Calculated properties

According to r2SCAN meta-GGA, Mo2NbO8Ti in #12 (remark: not the ground state) has a net moment of 0.4 μB per atom.
According to GFN1-xTB (tight binding), a 2D form of SSeW (biaxial strain ε_∥ = +0.8%) (remark: without LO-TO splitting) has a top optical phonon of 418 cm⁻¹.
According to DFT (PBEsol), B1 indium(III) antimonide (remark: without LO-TO splitting) has a top optical phonon of 108 cm⁻¹. As measured, InSb (F-43m) has a highest zone-centre phonon of 179.5 cm⁻¹ (300 K, THz-TDS and far-FTIR reflectivity).
At the DFT (PBEsol) level, Tl2Ge2Cl3Br3 in P-4m2 (remark: doubtful: the gap is so narrow that the bands may be inverted) shows a mean electron mass of 0.06 electron masses.